Computed values

[OFR2] Mg2Zn2STe3 (Pm): calculated smallest direct gap = 0.807 eV
[GGA-PBEsol] Mg₃ZnO₄ (P-6m2, hexagonal), +0.75% biaxial strain in the (0001) plane: calculated smallest direct gap = 2.682 eV
[r²SCAN] Cs2NbOF5 (I4mm): calculated smallest direct gap = 5.086 eV
[GW (G₀W₀@HSE06)] MgCu₂GeSe₄ (I-42m, tetragonal), +3% uniaxial strain along [001]: calculated smallest direct gap = 1.206 eV
[r²SCAN] CdTiSeO₆ (P312, trigonal), on the lattice of CdTiTeO6: calculated smallest direct gap = 1.971 eV
[evGW0@r2SCAN] CaAg₂GeS₄ (I222, orthorhombic), -0.75% uniaxial strain along [100]: calculated smallest direct gap = 2.235 eV
[HSE06] Mg₂LaTaO₆ (P2₁/c, monoclinic): calculated smallest direct gap = 5.725 eV
[HSE06] Ga₂AlN₃ (P3m1, trigonal), +2% uniaxial strain along [0001]: calculated smallest direct gap = 3.450 eV; vs experimental value: Ga2AlN3 (alloy, P63mc): band gap 4.09 eV (film, photoluminescence peak)
[GW (G₀W₀@r2SCAN)] K₂CdPbO₄ (P2/m, monoclinic): calculated smallest direct gap = 2.277 eV
[DSH] BaAlSnH (P3m1, trigonal): calculated smallest direct gap = 1.536 eV
[evGW0@PBEsol] BaScSiF (P4/nmm), +1.5% biaxial strain in the (100) plane: calculated smallest direct gap = 1.802 eV
[GGA-PBEsol] K2NiF4-type dibarium stannate, +1.5% uniaxial strain along [100]: calculated smallest direct gap = 3.088 eV